CHGNet 0.3.0 (machine-learned potential) gives Mn2AlO4 (Imma) (+0.5% biaxial strain in the (001) plane) a volume of 11.0 Å³/atom.
When Ti (P63/mmc) is measured, the volume is 17.66 Å³/atom (diffraction). EAM (force field) predicts that titanium (P6/mmm) has a volume of 18.1 Å³/atom.
PET-MAD-S 1.6 (machine-learned potential) gives BaSrTa2O6 (P4/mmm) (+1.6% uniaxial strain along [100]) a volume of 13.5 Å³/atom.
In the lab, GaSe (P63/mmc) shows a volume of 24.24 Å³/atom (diffraction). DFT (PBE) predicts that gallium selenide (Fm3̄m) has a volume of 21.1 Å³/atom.